Within evGW0, AlGaO3 (space group R3c) is found to have a calculated band gap of 7.18 eV. When AlGaO3 (alloy, R-3c) is measured, the band gap is 6.45 eV (film, XPS energy-loss onset). Within HSE06, PtCu6O8 (space group P2/m) is found to have a calculated band gap of 0.00 eV. Within r2SCAN+rVV10, CuScTe2 (space group P3m1) is found to have a calculated band gap of 0.38 eV. Within G0W0 with spin-orbit coupling, MgCa2TeSe2 (space group Immm) is found to have a calculated band gap of 3.27 eV. ZnSrO2 (space group Pnma) was studied in DD-RSH-CAM with spin-orbit coupling, where its calculated band gap equals 5.35 eV. When ZnSrO2 (Pnma) is measured, the band gap is 3.95 eV (nanostructure, optical absorption edge). CdHg8PbTl2K4S16 (space group F222) was studied in r2SCAN, where its calculated band gap equals 1.12 eV. Be3HgBr6 (space group R-3) was studied in HSE06, where its calculated band gap equals 3.76 eV. Within HSE06, Al18Mg5Na2O32F2 (space group R3m) is found to have a calculated band gap of 5.42 eV. Ga2Y4O9 (space group C2/m) was studied in HSE06, where its calculated band gap equals 4.74 eV. Tc2Cu4Sr3O5S4 (space group C2/m) was studied in HSE06, where its calculated band gap equals 0.70 eV. Within PBEsol, In4W6Ti4Cs (space group P4/mmm) is found to have a calculated band gap of 0.00 eV. Within r2SCAN, TaCa2O4 (space group Pbca) is found to have a calculated band gap of 0.00 eV. Cs3BiS4 (space group Pnma) was studied in HSE06, where its calculated band gap equals 2.30 eV. HfSc2O5 (space group P-1) was studied in HSE06, where its calculated band gap equals 5.72 eV. Ba6Ti4O13(O2) (space group P4/nmm) was studied in r2SCAN+U+rVV10, where its calculated band gap equals 2.32 eV. ordered InSb0.5As0.5 (space group P212121) was studied in HSE06, where its calculated band gap equals 0.48 eV. In the lab, InSb0.5As0.5 (alloy, zinc blende, F-43m) shows a band gap of 0.11 eV (film, 5 K, magneto-infrared transmission).